Computed values

Calculations on stannite Cu<sub>2</sub>ZnSnS<sub>4</sub> ((100) plane strained biaxially by +2.4%) with MACE-MPA-0 (machine-learned potential) yield an E<sub>strain</sub> of 4.358 meV/atom and a mean in-plane stress (negative in compression) of 1.413 GPa.

As measured, InSb (P63mc) has a = 4.571, c = 7.522 Å (nanostructure, X-ray diffraction). As measured, unstrained InSb (cubic, F-43m) has a density of 5.78 g/cm³. Calculations on wurtzite InSb ((11-20) plane strained biaxially by +1%) with GGA-PBE yield a lattice parameter along the a axis of 4.708 angstrom, a unit cell dimension c of 7.779 angstrom, a ρ of 5.306 g/cm3, a ⟨d<sub>NN</sub>⟩ of 2.879 angstrom, a min. Sb–1NN distance of 2.879 angstrom and a largest Sb–ligand distance in the first coordination shell of 2.901 angstrom.

With GGA-PBEsol, we obtain for Pd6TlBBi [P-6] a calculated energy gap of 0.00 eV.

With DFT-LDA, we obtain for an isolated sheet of MoW<sub>3</sub>Se<sub>8</sub> (+3% equibiaxial in-plane strain) an ionization potential of 5.56 eV.

With PBE+D4, we obtain for AuBiCl<sub>4</sub> [C2/m, No. 12] (remark: doubtful) a directional harmonic mean hole mass ⟨1/m<sub>h</sub>*⟩⁻¹ of 1.787 m0.

With DFT-LDA, we obtain for Pb<sub>4</sub>AsTe<sub>2</sub>Br [P-1, No. 2] (P-1 ordering) (remark: doubtful: it includes the strain energy of another functional's geometry) a ΔH<sub>f</sub> of -0.36 eV/atom.

Calculations on BaSrZrSnO<sub>6</sub> [F-43m, No. 216] with r2SCAN meta-GGA yield a conduction-band effective mass of 0.46 m0.

Calculations on ScGe<sub>2</sub>GaTe<sub>5</sub> [P3m1, No. 156] with rVV10 yield a cell volume per atom of 29.5 Å³/atom.

With GGA-PBE, we obtain for BaSr2Nb3O9 [P4/mmm] a cell volume per atom of 13.7 Å³/atom.

Calculations on PbMgS<sub>2</sub> [R3m, No. 160] with GLLB-SC yield a conduction-band effective mass of 0.61 m0.

Calculations on rhombohedral KNbO3 [R3m] (-0.8% biaxial strain in the (0001) plane) with GGA-PBE (remark: doubtful) yield a directional harmonic mean hole mass ⟨1/m<sub>h</sub>*⟩⁻¹ of 1.784 m0.

Experimentally, W (Im-3m) has a shear modulus of 157 GPa (polycrystal, 298 K), a Young's modulus of 407 GPa (wire), a C11 of 522.39 GPa (cubic, single crystal, 297 K) and a C12 of 203 GPa (cubic, single crystal, 298 K). Calculations on bcc W with GGA-PBE yield a density of states within about 0.2 eV of the Fermi energy of 0.447 states/eV per atom, a mean Fermi speed of 7.998 10⁵ m/s, a G<sub>H</sub> of 149.9 GPa, a Hill-averaged Young's modulus of 386.5 GPa, an elastic modulus C<sub>11</sub> of 514.0 GPa and an elastic modulus C<sub>12</sub> of 200.8 GPa.